Calculated properties

We ran HSE06 on orthorhombic InMg2KSe2S2 in Fmm2 and found that its heat of formation is -1.17 eV/atom. When orthorhombic Mo3Ta2Nb in Amm2 is calculated with HISS, the calculated electronic band gap is 0.00 eV. We ran r²SCAN on A15 PtV3 in Pm-3n (remark: without LO-TO splitting) and found that its maximum zone-center phonon frequency (no LO-TO splitting) is 273 cm-1. We ran PBEsol+U+SOC on zircon-type GdAsO4 (+3.38% shear, axes [110] and [001]) and found that its magnetization M is 1.16 μ_B/atom. When tetragonal YOF in P4/nmm (+4.5% shear strain between [110] and [001]) is calculated with HSE06, the calculated electronic band gap is 6.64 eV. When unstrained YOF (R-3m) is measured, the band gap is 7.2 eV (powder). When cubic Li2ZrY in Fm-3m is calculated with HSE06, the elastic constant C44 is 33.93 GPa, the Poisson's ratio (Voigt–Reuss–Hill average) is 0.246, the isotropic aggregate V_P is 4.669 km s⁻¹, the isotropic aggregate V_S is 2.709 km s⁻¹ and the θ_D^el is 318.6 K. When In2CoNiSb2 in R3m (+0.5% biaxial strain in the (10-10) plane) is calculated with HSE06, the calculated electronic band gap is 0.00 eV. When GaAl2BSb4 in Pm is calculated with GGA-PBEsol, the heat of formation is 0.09 eV/atom.